V3Cr2B6 in Cmmm
functional: DFT (PBEsol)
shear modulus: 240 GPa
Young's modulus of elasticity: 570 GPa

Ba$_{2}$LaCu$_{2}$NbO$_{8}$ in I4/mcm
functional: r2SCAN+U
shear modulus: 75 GPa
Young's modulus of elasticity: 189 GPa

Zr2GeSi3 in C2221
functional: DFT (r2SCAN)
shear modulus: 98 GPa
Young's modulus of elasticity: 235 GPa

PtSbTe in P2$_{1}$3
functional: DFT (PBEsol)
shear modulus: 44 GPa
Young's modulus of elasticity: 116 GPa

Ag2CdSiTe2Se2 in C2
functional: r2SCAN+rVV10
shear modulus: 14 GPa
Young's modulus of elasticity: 37 GPa

ErRh2B2C in I4/mmm
functional: DFT (PBEsol)
shear modulus: 48 GPa
Young's modulus of elasticity: 135 GPa

Pd$_{2}$Zn in Pnma
functional: DFT (r2SCAN)
shear modulus: 52 GPa
Young's modulus of elasticity: 142 GPa

triiron silicide (Fe$_{3}$Si) in Pm$\bar{3}$m
functional: DFT (r2SCAN)
shear modulus: 79 GPa
Young's modulus of elasticity: 206 GPa
expt.: Fe3Si (Fm-3m): shear modulus 88 GPa (experimental value quoted from Rausch and Kayser), Young's modulus 228 GPa (experimental value quoted from Rausch and Kayser)

Mo3P in I-42m
functional: DFT (r2SCAN)
shear modulus: 107 GPa
Young's modulus of elasticity: 284 GPa

LiRuO$_{3}$ in R3c
functional: DFT (r2SCAN)
shear modulus: 99 GPa
Young's modulus of elasticity: 247 GPa

O'3-NaNiO2 in C2/m
functional: DFT (r2SCAN)
shear modulus: 81 GPa
Young's modulus of elasticity: 202 GPa

PTeS$_{3}$ in P2$_{1}$/m
functional: r2SCAN+rVV10
shear modulus: 14 GPa
Young's modulus of elasticity: 36 GPa

Co7Ni in Fm-3m
functional: DFT (r2SCAN)
shear modulus: 92 GPa
Young's modulus of elasticity: 240 GPa

Cu4CdZnSn2S8 in P-42m
functional: DFT (r2SCAN)
shear modulus: 28 GPa
Young's modulus of elasticity: 75 GPa

ordered CdTe$_{0.2}$S$_{0.8}$ in I$\bar{4}$m2
functional: r2SCAN+rVV10
shear modulus: 15 GPa
Young's modulus of elasticity: 41 GPa

Cu$_{2}$GeTeSe$_{2}$ in Imm2
functional: DFT (r2SCAN)
shear modulus: 29 GPa
Young's modulus of elasticity: 75 GPa

CaHg$_{4}$ in I4/m
functional: r2SCAN+rVV10
shear modulus: 9 GPa
Young's modulus of elasticity: 24 GPa

Sc$_{3}$ZrN$_{3}$ in C2/m
functional: DFT (r2SCAN)
shear modulus: 116 GPa
Young's modulus of elasticity: 284 GPa

YCu$_{6}$In$_{6}$ in Immm
functional: DFT (r2SCAN)
shear modulus: 54 GPa
Young's modulus of elasticity: 136 GPa

Hg$_{4}$In$_{5}$Te in R$\bar{3}$m
functional: r2SCAN+rVV10
shear modulus: 11 GPa
Young's modulus of elasticity: 29 GPa

Bi2ZnSr in No. 139
functional: DFT (r2SCAN)
shear modulus: 21 GPa
Young's modulus of elasticity: 52 GPa

LaNb$_{7}$O$_{12}$ in P2$_{1}$/c
functional: r2SCAN+rVV10
shear modulus: 98 GPa
Young's modulus of elasticity: 251 GPa

SrMgNi(PO4)2 in P-1
functional: r2SCAN+U
shear modulus: 45 GPa
Young's modulus of elasticity: 114 GPa

Sn$_{4}$Se$_{4}$I in I4/m
functional: r2SCAN+rVV10
shear modulus: 15 GPa
Young's modulus of elasticity: 39 GPa

Sc$_{2}$MoO$_{6}$ in P4$_{2}$/mnm
functional: r2SCAN+U
shear modulus: 90 GPa
Young's modulus of elasticity: 234 GPa

MgZn4Se5 in P3m1
functional: DFT (r2SCAN)
shear modulus: 26 GPa
Young's modulus of elasticity: 68 GPa

Mg$_{3}$TaIr$_{4}$ in P4/mmm
functional: DFT (r2SCAN)
shear modulus: 105 GPa
Young's modulus of elasticity: 267 GPa

Ta4Nb2C5 in C2/m
functional: DFT (r2SCAN)
shear modulus: 179 GPa
Young's modulus of elasticity: 440 GPa

TiTa$_{2}$Mo in Immm
functional: DFT (r2SCAN)
shear modulus: 73 GPa
Young's modulus of elasticity: 194 GPa

YTaB$_{4}$ in P6/mmm
functional: DFT (r2SCAN)
shear modulus: 226 GPa
Young's modulus of elasticity: 512 GPa

Nb$_{2}$N$_{3}$ in Pnma
functional: DFT (r2SCAN)
shear modulus: 150 GPa
Young's modulus of elasticity: 390 GPa

O3-NaCrO2 in R-3m
functional: DFT (r2SCAN)
shear modulus: 91 GPa
Young's modulus of elasticity: 224 GPa